First-principles data

TaNbCSi in R3m, no. 160 was studied in LAK, where its mean atomic volume equals 14.5 Å³ per atom.
HfTi2Nb2N5 (hafnium titanium niobium nitride) in R3m, no. 160 (-3% uniaxial strain along [11-20]) was studied in PBEsol, where its mean atomic volume equals 10.1 Å³ per atom.
Pd3GaBiS2 (palladium gallium bismuth sulfide) in R-3m, no. 166 (-3% biaxial strain in the (10-10) plane) was studied in PBE, where its mean atomic volume equals 19.0 Å³ per atom.
Within PBEsol, Li2ZnSnH8 in P-1 (at 5 GPa) is found to have a mean atomic volume of 8.4 Å³ per atom.
WRuN2 (tungsten ruthenium nitride) in P3m1, no. 156 (at 10 GPa) was studied in PBEsol, where its mean atomic volume equals 9.7 Å³ per atom.
Within LDA, Cu is found to have a mean atomic volume of 10.8 Å³ per atom. As measured, it has a volume of 11.60 Å³/atom (diffraction).
Within MACE-MPA-0 (machine-learned potential), Pb2NbTiO6 (lead niobium titanium oxide) in P4/mmm, no. 123 (+2% uniaxial strain along [110]) is found to have a mean atomic volume of 13.4 Å³ per atom.
Within PBEsol, PdTe2 in P-3m1 (-2% uniaxial strain along [1-100]) is found to have a mean atomic volume of 23.8 Å³ per atom. Experiment gives unstrained PdTe2 (P-3m1) a volume of 23.90 Å³/atom (113 K, diffraction).
Ag3Bi in Pm-3m was studied in PET-OMAD-S (machine-learned potential), where its mean atomic volume equals 19.6 Å³ per atom.
Within SevenNet-0 (machine-learned potential), monoclinic Bi2Rh (-1.5% biaxial strain in the (001) plane) is found to have a mean atomic volume of 25.3 Å³ per atom. Measurements on unstrained Bi2Rh (P21/c) find a volume of 24.14 Å³/atom (diffraction).
Within PET-OMAD-S (machine-learned potential), ordered W0.5Mo0.5N in P3m1, no. 156 (P3m1 order with 6% unlike pairs) is found to have a mean atomic volume of 9.9 Å³ per atom.
Within PBE, MgCaSeTe in R3m, no. 160 is found to have a mean atomic volume of 26.5 Å³ per atom.
Al3P2As in P3m1, no. 156 was studied in PBEsol, where its mean atomic volume equals 21.2 Å³ per atom.
CaSrHf2O6 (calcium strontium hafnium oxide) in P4/mmm, no. 123 was studied in PBEsol, where its mean atomic volume equals 13.6 Å³ per atom.
Within PBEsol, intermetallic LiPdGa2 in Fm-3m, no. 225 is found to have a mean atomic volume of 14.0 Å³ per atom. As measured, LiPdGa2 (Fm-3m) has a volume of 13.87 Å³/atom (diffraction).
Within PBE+D3(BJ), Sb3AsSe3 in R3m, no. 160 (-1.2% uniaxial strain along [1-100]) is found to have a mean atomic volume of 28.4 Å³ per atom.
Within PET-MAD-S 1.6 (machine-learned potential), MgBi2O5 in Cmcm (at 9 GPa) is found to have a mean atomic volume of 14.4 Å³ per atom.
As3Sb in Pm, no. 6 was studied in PBEsol, where its mean atomic volume equals 23.3 Å³ per atom.
ZnHgSSe in R3m, no. 160 was studied in CHGNet 0.3.0 (machine-learned potential), where its mean atomic volume equals 24.9 Å³ per atom.
Within PBE, hexagonal LaCl3 in P6_3/m, no. 176 (-0.8% biaxial strain in the (0001) plane) is found to have a mean atomic volume of 27.2 Å³ per atom.
Within PBE+D3(BJ), MoWS3Se in P3m1, no. 156 (-2.25% biaxial strain in the (0001) plane) is found to have a mean atomic volume of 17.2 Å³ per atom.
ZrWO2 (zirconium tungsten oxide) in P-6, no. 174 was studied in PBE, where its mean atomic volume equals 12.1 Å³ per atom.
Within PBEsol, BaSrGa4Te8 in C2 is found to have a mean atomic volume of 32.6 Å³ per atom.
Within r2SCAN+D3(BJ), BeIBr in Ima2 is found to have a mean atomic volume of 31.0 Å³ per atom.
HfPtS4 (hafnium platinum sulfide) in P2/m, no. 10 (-1.5% uniaxial strain along [001]) was studied in PBE+D3(BJ), where its mean atomic volume equals 19.6 Å³ per atom.
Within r2SCAN, ordered In0.5Ga0.5Se in I222, no. 23 is found to have a mean atomic volume of 26.1 Å³ per atom.
intermetallic Mn2AuAl in Pmmm, no. 47 (+1.5% biaxial strain in the (001) plane) was studied in PET-OMat-S (machine-learned potential), where its mean atomic volume equals 15.1 Å³ per atom.
NiCu2O4 (nickel copper oxide) in I4_1/a, no. 88 was studied in r2SCAN, where its mean atomic volume equals 9.5 Å³ per atom.
Within PET-OMAD-S (machine-learned potential), ZrMoPBr in Pmm2 is found to have a mean atomic volume of 18.9 Å³ per atom.
Ag2Li2SeTe in P4mm, no. 99 was studied in PBEsol, where its mean atomic volume equals 19.7 Å³ per atom.
Within r2SCAN, hexagonal CdTe is found to have a mean atomic volume of 35.3 Å³ per atom. When CdTe (F-43m) is measured, the volume is 34.01 Å³/atom (diffraction).
Within PBEsol, ordered Ge0.3Si0.7 in R3m, no. 160 (+2% biaxial strain in the (0001) plane) is found to have a mean atomic volume of 21.4 Å³ per atom.